Formula & Symmetry & Method & Computed bandgap energy [eV] & measured \\
\hline
LiNbO3 & Pnma & DFT-r2SCAN & 2.99 & LiNbO3 (R3c): optical gap = 3.91 eV (UV absorption edge at an absorption coefficient of 20 cm-1) \\
RbAgCoCl6 & C2 & r2SCAN+U+rVV10 & 0.58 & - \\
TaCoAl5 & P4/mmm & DFT-r2SCAN & 0.00 & - \\
Pt$_{7}$ScP$_{2}$ & I4/mmm, tetragonal & DFT-r2SCAN & 0.00 & - \\
Pd$_{8}$Ge$_{2}$Si & C2/m, monoclinic & DFT-HSE06 & 0.00 & - \\
rhodium(IV) fluoride & Cmmm, orthorhombic & r2SCAN+rVV10 & 0.21 & - \\
Sn$_{3}$La$_{10}$Te$_{3}$ & P$\bar{6}$2m, hexagonal & DFT-r2SCAN & 0.00 & - \\
GaY$_{4}$C$_{2}$S & P$\bar{6}$m2, hexagonal & DFT-r2SCAN & 0.00 & - \\